According to SevenNet-l3i5 (machine-learned potential), Ni2Co2RuSi10 (R-3m) has a shear modulus (VRH average) of 25.82 GPa, an E_Hill of 73.74 GPa, a C11 of 198.6 GPa, a C12 of 146.0 GPa, a C13 of 153.4 GPa and a C33 of 240.2 GPa. At the PET-OMAD-S (machine-learned potential) level, TaW (Cmmm) shows a volume per atom of 16.5 A^3/atom. According to PBE, Al2Cu2SrO6 (I4/mcm) has a formation energy from the elements of -1.71 eV per atom. At the MACE-MPA-0 (machine-learned potential) level, ZnPb2Se3 (I4/mmm) (remark: without LO-TO splitting) shows a highest Γ-point phonon frequency of 236 cm⁻¹. According to LDA, a 2D sheet of CrCl3 (chromic chloride) has a maximum spin magnetic moment on a single atom of 2.693 Bohr magnetons. At the HSEsol level, Cr2OSCl2 (Pmm2) shows a total magnetic moment per atom of 1.00 μ_B/atom. At the PBE0@PBE level, AgYSTe (Pmm2) (+2% biaxial strain in the (001) plane, other dimensions held) shows a theoretical lowest direct bandgap of 2.112 eV. According to PBE, PtFe (C2/m) has a total magnetic moment per atom of 1.63 μ_B/atom. In the lab, PtFe (L1_0, P4/mmm) shows a saturation moment per atom of 1.7 μB (approximate value, magnetometry). At the PBEsol level, β-Sn (I41/amd) shows a lattice parameter along the a axis of 5.829 angstrom, a lattice constant c of 3.163 angstrom, a crystallographic density Dx of 7.339 g/cm3, a mean nearest-neighbour distance of 3.020 angstrom, a smallest first-neighbour distance of tin of 3.020 angstrom and a first-shell Sn bond distance (max.) of 3.163 angstrom. Experiment gives Sn (I41/amd) a = 5.831, c = 3.176 Å (white) and a density of 7.3 g/cm³ (white tin, 293 K). At the PBEsol level, orthorhombic tridymite (silicon(IV) oxide) (C2221) (+4.5% uniaxial strain along [010]) (remark: without LO-TO splitting) shows a highest Γ-point phonon frequency of 1234 cm⁻¹. When unstrained SiO2 (P42/mnm) is measured, the highest zone-centre phonon is 966.2 cm⁻¹ (Raman). At the PBE+D3 level, Na6CS (Pmmm) (remark: doubtful: it includes the strain energy of another functional's geometry) shows a formation energy from the elements of 0.10 eV per atom. According to MACE-MPA-0 (machine-learned potential), CrTa2N3 (P-62m) (remark: without LO-TO splitting) has a highest Γ-point phonon frequency of 448 cm⁻¹. At the revTPSS level, SrAl2TiO6 (P4/mmm) shows an orientationally averaged effective hole mass (harmonic average) of 0.618 m_0. According to HSE06, a 2D sheet of MoTe2 (molybdenum(IV) telluride) has an E_vac − E_CBM of 3.47 eV. According to PBEsol, CuAg2Co5 (P3m1) (-0.75% biaxial strain in the (0001) plane) has a relative change in the (0001) interplanar spacing of 0.526 %. At the PBE level, MoWGeSi3 (P4mm) (+2% biaxial strain in the (001) plane) shows a theoretical band gap of 0.00 eV. According to PBEsol0, CuAuI2 (P3m1) has a theoretical band gap of 1.60 eV. According to mBJ, Bi2AlFeO6 (R3) (-1.5% uniaxial strain along [0001]) (remark: not the ground state) has a maximum spin magnetic moment on a single atom of 4.121 Bohr magnetons. At the PBE level, AlInPAs (Pmm2) shows a lattice parameter along the a axis of 4.109 angstrom, a b of 4.138 angstrom, a lattice constant c of 5.848 angstrom, a crystallographic density Dx of 4.136 g/cm3, a mean nearest-neighbour distance of 2.477 angstrom and a smallest first-neighbour distance of phosphorus of 2.422 angstrom. At the PET-OMAD-S (machine-learned potential) level, Hf2Ta2CN3 (P-6m2) shows a minimum optical phonon frequency ω_min at the Γ point (imaginary modes negative) of 82.87 cm⁻¹. According to PBEsol, CoGe (R-3m) (-0.5% biaxial strain in the (11-20) plane) has a total magnetic moment per atom of 0.10 μ_B/atom. According to HSE06, PbSnO3 (P4mm) has a theoretical lowest direct bandgap of 3.392 eV. In the lab, PbSnO3 (Fd-3m) shows a band gap of 2.8 eV (powder, UV-vis diffuse reflectance). According to MACE-MPA-0 (machine-learned potential), Rh2YSi2 (I4/mmm) (at 2 GPa) has a minimum optical phonon frequency ω_min at the Γ point (imaginary modes negative) of 130.1 cm⁻¹. At the PBEsol level, NiCoFe14 (Cmmm) (-1% biaxial strain in the (001) plane) shows a lattice parameter along the a axis of 5.537 angstrom, a b of 7.845 angstrom, a lattice constant c of 7.963 angstrom, a crystallographic density Dx of 8.637 g/cm3, a mean nearest-neighbour distance of 2.400 angstrom and a smallest first-neighbour distance of cobalt of 2.400 angstrom. At the PBEsol level, In7GaN8 (P3m1) shows a lattice parameter along the a axis of 3.494 angstrom, a lattice constant c of 22.68 angstrom, a crystallographic density Dx of 6.824 g/cm3 and a mean nearest-neighbour distance of 2.114 angstrom. According to PBEsol, PbCuGd (P63/mmc) has a maximum spin magnetic moment on a single atom of 6.963 Bohr magnetons. At the LDA level, Ta2Te3Se (P3m1) shows a theoretical band gap of 0.00 eV. At the MACE-MPA-0+D3(BJ) (machine-learned potential) level, GaY3O6 (R3) shows a volume per atom of 13.3 A^3/atom. According to PBE, Mo3Ta2ZrC6 (P2/m) (+0.8% biaxial strain in the (001) plane) has a theoretical band gap of 0.00 eV. According to PBE0@PBE, WZrO5 (Pm) (+1% biaxial strain in the (001) plane) has a theoretical band gap of 3.03 eV. At the r²SCAN level, ZrTiN2 (P4/mmm) shows a minimum optical phonon frequency ω_min at the Γ point (imaginary modes negative) of 224.2 cm⁻¹. According to PET-OMat-S (machine-learned potential), CdZnO2 (P3m1) (+1.5% uniaxial strain along [0001], other dimensions held) has a strain energy of 1.789 meV per atom and a uniaxial stress σ (positive in tension) of 2.603 GPa.